crystal; space group; experiment; theory; bulk modulus B [GPa]
LaTe2S; Cmcm, #63; -; PBEsol; 43
KIrSe2; R-3m, #166; -; r²SCAN+rVV10; 67
CuPS; Pnma; -; r2SCAN; 88
NaLaSn; F-43m, #216; -; r2SCAN; 34
Mg2ZnAs2; Fdd2; -; r²SCAN+rVV10; 49
YCu4Si3; P4/mmm, #123; -; r2SCAN; 127
NbSeBr3; P2/c, #13; -; r²SCAN+rVV10; 17
Mg5V6O10F2; P4/mmm, #123; -; r²SCAN+U; 158
Zr3CuO; Cmcm, #63; -; r2SCAN; 150
Sn2Sb; R-3m, #166; -; r²SCAN+rVV10; 40
Rb2Te2; P6_3/mmc, #194; -; r²SCAN+rVV10; 13
La8Sn4O3; P4mm, #99; -; r2SCAN; 61
KBO2; R-3c; -; r2SCAN; 38
Cs8AuTl6In5; C2/c, #15; -; r²SCAN+rVV10; 13
AgAuSb2Te2; Cc, #9; -; r²SCAN+rVV10; 34
Ca2FeNbO6; R3; -; r²SCAN+U; 155
Rb3NaEr2(IO3)F9; R3m, #160; -; r2SCAN; 48
CdSbAs; Pna2_1, #33; -; r2SCAN; 43
Nd7ThB48; P4/mmm, #123; -; r2SCAN; 184
MgAs4; P4_12_12, #92; -; r²SCAN+rVV10; 52
AgCuO2; P6_3/mmc, #194; AgCuO2 (C2/m): bulk modulus 118.2 GPa (high-pressure X-ray powder diffraction to 36 GPa); r²SCAN+U; 149
PdBe2; P6_3/mmc, #194; -; r2SCAN; 173
Sc3CoGa2Al9; P4/mmm, #123; -; r2SCAN; 99
NiCuSi; P6_3/mmc, #194; -; r2SCAN; 193
K3Mn2O8; R-3m, #166; -; PBEsol; 29
BeMoN2; P6_3mc, #186; -; r²SCAN+rVV10; 295
Sc2W4Si3C3; C2/m, #12; -; r2SCAN; 209
BiZn2AlTe2; P3m1, #156; -; r²SCAN+rVV10; 49
Mo2ZnGa7; R-3m, #166; -; r2SCAN; 92
Na2NiHfO4; C2/c, #15; -; r²SCAN+U; 116
InAl2Sb3; Imm2, #44; -; r²SCAN+rVV10; 54
Ba2MnO4; I4/mmm, #139; -; r²SCAN+U; 109